At the DFT (r2SCAN) level, La8Ge5Se(001) (I-4) shows a surface energy of 0.90 J/m².
According to the RPA on a second structure type (on r2SCAN's orbitals), fluorite-type radium fluoride has a relative energy ΔE of the rutile-type structure (RPA) of 154 meV/atom and a magnitude of the RPA total-energy difference relative to the rutile phase of 154 meV/atom.
At the r2SCAN+DMFT at 600 K with a fixed double counting, paramagnetic level, YCoIn5 (P4/mmm) shows an E_g (DMFT, paramagnetic) of 0.0 eV, a ratio of the DMFT effective mass to the band mass of 1.17, a γ per formula unit (DMFT) of 6.2 mJ/(mol K²), a maximum DMFT instantaneous local moment √⟨m_z²⟩ of 1.38 μ_B and a largest screened local moment along one axis from paramagnetic DMFT of 0.12 μ_B.
At the HSE06 with spin-orbit coupling level, AGGS (P1) shows a computed energy gap of 2.64 eV. Experimentally, AgGaGeS4 (Fdd2) has a band gap of 2.83 eV.
At the DFT (r2SCAN) level, lead tetroxide (Pbam) shows a theoretical density of 9.55 g/cm³, an energy relative to competing phases of 35 meV/atom and a cohesive energy of the solid of 3.96 eV/atom. Measurements on Pb3O4 (P42/mbc) find a density of 9.05 g/cm³ (powder). Measurements on Pb3O4 (tetragonal, P42/mbc) find a cohesive energy of 3.3927 eV per atom (0 K).
According to DFT (r2SCAN), Ga2Al4O9(100) (C2/m) has a surface energy of 0.82 J/m².
According to DFT (r2SCAN), Cu2Al6O5(BO3)4 (Cm) has a largest atomic magnetic moment of 0.69 μ_B, a spontaneous magnetization of 0.00 T and an energy of the lowest non-ferromagnetic order relative to the ferromagnetic state of -3 meV per magnetic atom.
At the r2SCAN+rVV10 level, Cd2ZnTe2Se (Cmc2_1) shows a theoretical density of 5.74 g/cm³, an energy relative to competing phases of 30 meV/atom and a cohesive energy of the solid of 2.60 eV/atom.
At the PBEsol+DMFT at 600 K with a fixed double counting, paramagnetic level, Ti5Fe3 (P4/mmm) shows an E_g (DMFT, paramagnetic) of 0.0 eV, a ratio of the DMFT effective mass to the band mass of 1.23, a γ per formula unit (DMFT) of 19.9 mJ/(mol K²), a maximum DMFT instantaneous local moment √⟨m_z²⟩ of 1.67 μ_B and a largest screened local moment along one axis from paramagnetic DMFT of 0.20 μ_B.
At the DFT (r2SCAN) level, PbMg2Cl6 (P-31m) shows a theoretical density of 3.42 g/cm³, an energy relative to competing phases of 15 meV/atom and a cohesive energy of the solid of 3.45 eV/atom.
At the DFT (r2SCAN) level, IrGa2 (Cmcm) shows an average volume per atom of 15.3 A^3/atom. In the lab, it shows a volume of 15.32 Å³/atom (diffraction).
According to r2SCAN+U, Na3CrF6 (P21/c) has an energy required to liberate one F2 molecule of 8.71 eV per molecule and a first-step weight loss due to F2 release of 24.3 %.